Simulation summary

Q: What does rVV10 give for InCl3 (R-3) (P = 3 GPa)?
A: The volume is 23.8 Å³/atom.

Q: What does GGA-PBEsol give for ordered Ag2ZnSiSe1.5S2.5 (P1) (+4.5% strain along [100], no Poisson relaxation) (remark: doubtful)?
A: The static dielectric constant is 10.6.

Q: What does LAK give for V3CrB2 (Fmm2) (remark: doubtful: it includes the strain energy of another functional's geometry)?
A: The energy of mixing from Cr2B and V2B in the I4/mcm structure is -1.188 meV/atom.

Task: estimate the r2SCAN+SOC result for W5Ta2Ti (I4/mmm).
Answer: density of states within about 0.2 eV of the Fermi level 0.819 states/eV per atom

Task: estimate the rVV10 result for SnGaAlI6 (R3) (-0.5% uniaxial strain parallel to [1-100]).
Answer: energy relative to the unstrained cell 0.061 meV/atom and uniaxial stress, positive in tension -0.097 GPa

Task: estimate the BEEF-vdW result for SrIn3 (R-3m) (remark: doubtful: it relaxed to a cell whose proportions differ from the given one's by over 8%).
Answer: formation energy -0.25 eV/atom

Task: estimate the PET-OMat-S (machine-learned potential) result for AgNi3N (Pm-3m) (+3% biaxial strain parallel to (001), zero out-of-plane strain).
Answer: lowest optical phonon at the zone centre (negative if imaginary) 124.1 cm⁻¹

Q: What does r²SCAN give for BiAlO3 (C2/m) ((001)-plane biaxial strain: +1%)?
A: The volume is 12.3 Å³/atom.

Task: estimate the HSE result for Ag2SbTe (P-6m2).
Answer: density of states within about 0.2 eV of the Fermi level 0.451 states/eV per atom

Q: What does DFT-LDA give for Mo2Ta3 (I4/mmm) (remark: doubtful: it includes the strain energy of another functional's geometry)?
A: The formation energy is -0.15 eV/atom.

Task: estimate the r²SCAN result for Sn2La4Ca2ON (I4/mmm).
Answer: formation energy -1.42 eV/atom

Task: estimate the GGA-PBEsol result for L10 MnNi (P4/mmm) (remark: doubtful: it relaxed to a cell whose proportions differ from the given one's by over 8%).
Answer: density of states within about 0.4 eV of the Fermi level 1.069 states/eV per atom, highest zone-centre vibration of the computed cell 279.9 cm⁻¹ and largest spin moment on one atom 2.714 μB

Task: estimate the GGA-PBEsol result for VTi2Si2 (P4/mbm) (+0.5% uniaxial strain parallel to [110]).
Answer: density of states within about 0.2 eV of the Fermi level 0.542 states/eV per atom, energy relative to the unstrained cell 0.306 meV/atom and uniaxial stress, positive in tension 1.359 GPa

Q: What does GGA-PBEsol give for Ag2GeTeO6 (R3) (remark: doubtful: the cell is unstable against strain in DFT)?
A: The elastic constant C11 is 210.2 GPa, the elastic constant C12 is 107.6 GPa, the elastic constant C13 is 72.95 GPa, the elastic constant C33 is 138.5 GPa and the elastic constant C44 is -5.84 GPa.

Q: What does GGA-PBEsol give for cinnabar-type HgO?
A: The lowest optical phonon at the zone centre (negative if imaginary) is 35.61 cm⁻¹, the mean electronic relative permittivity is 5.979, the mean lattice thermal conductivity at 300 K is 1.094 W/(m K), the lattice thermal conductivity across the c axis at 300 K is 0.744 W/(m K), the lattice thermal conductivity along the c axis at 300 K is 1.793 W/(m K) and the mean lattice thermal conductivity at 300 K with a single isotope of each element is 1.097 W/(m K).

Q: What does r²SCAN give for Ca2Ag3Ga (Cm)?
A: The density is 5.831 g/cm³, the mean distance to the nearest neighbour is 2.818 Å, the lattice constant a is 10.62 Å, the lattice constant b is 4.693 Å, the lattice constant c is 7.341 Å and the β of the conventional cell is 132.5 °.

Task: estimate the rMS-RPBEl result for ordered K0.2Na0.8I (R-3m).
Answer: formation energy -1.36 eV/atom

Q: What does GGA-PBEsol give for kesterite CdCu2GeSe4 (remark: without LO-TO splitting)?
A: The highest zone-center phonon frequency is 245 cm-1.
When CdCu2GeSe4 (Pmn21) is measured, the highest zone-centre phonon is 277 cm⁻¹ (powder, 295 K, micro-Raman).

Task: estimate the HSE06+BSE result for wolframite-type TaGaO4 (+1% strain along [100], no Poisson relaxation) (remark: doubtful: the k-points may have missed a band edge, or a crossing of bands).
Answer: binding energy of the lowest direct exciton 0.563 eV

Task: estimate the r²SCAN result for ilmenite-type MnNaCl3 ((11-20)-plane biaxial strain: -3%).
Answer: lowest optical phonon at the zone centre (negative if imaginary) 86.90 cm⁻¹

Task: estimate the vdW-DF-cx result for CuGeAsS (R3m) (on the lattice of CuGeAsSe).
Answer: density of states within about 0.2 eV of the Fermi level 0.114 states/eV per atom

Q: What does GW (G₀W₀@PBE) give for Na3WO3F3 (R3)?
A: The theoretical band gap is 7.76 eV.

Q: What does r2SCAN+D3(BJ) give for Al3Ga2Y2As7 (R3m)?
A: The mean electron effective mass is 0.13 m_e.

Task: estimate the r2SCAN+D3(BJ) result for 1T-SiTe2 (P-3m1) (+2% uniaxial strain along [11-20]).
Answer: lowest optical phonon at the zone centre (negative if imaginary) 80.93 cm⁻¹

Q: What does optB88-vdW give for AlZn2Nb (P4/mmm)?
A: The density of states within about 0.2 eV of the Fermi level is 0.231 states/eV per atom and the mean Fermi velocity is 6.663 10⁵ m/s.

Q: What does r2SCAN+SOC give for SnTi2S5Te (P1) (remark: doubtful: it includes the strain energy of another functional's geometry)?
A: The formation energy is -1.02 eV/atom.

Task: estimate the DFT-LDA result for ordered Sc0.5Al0.5N (R3m).
Answer: volume 12.0 Å³/atom

Task: estimate the GGA-PBEsol result for Zn2Y2AsSbO2 (P4mm).
Answer: elastic constant C13 43.26 GPa, elastic constant C33 109.7 GPa, elastic constant C44 21.21 GPa, Poisson's ratio (Hill average) 0.302, longitudinal speed of sound in a polycrystal 4.474 km/s and transverse speed of sound in a polycrystal 2.383 km/s

Task: estimate the r2SCAN+rVV10 result for Cd2Ge2BiAs3 (C2).
Answer: formation energy -0.03 eV/atom

Task: estimate the r²SCAN result for Cr2Ta3 (I4/mmm).
Answer: volume 15.3 Å³/atom

Task: estimate the HSE result for Cd2GeSiP4 (I-4) (at 3 GPa).
Answer: theoretical band gap 2.00 eV

Task: estimate the GGA-PBEsol result for CuRhIr2 (I-4m2) (with the lattice vectors of Ir2RhPt).
Answer: density of states within about 0.2 eV of the Fermi level 1.101 states/eV per atom, mean Fermi velocity 3.454 10⁵ m/s, Drude plasma energy (mean over directions) 5.628 eV, Drude plasma energy (in the basal plane) 6.432 eV, Drude plasma energy (along c) 3.502 eV and resistivity times mean free path, ρλ (mean over directions) 6.755 10⁻¹⁶ Ω m²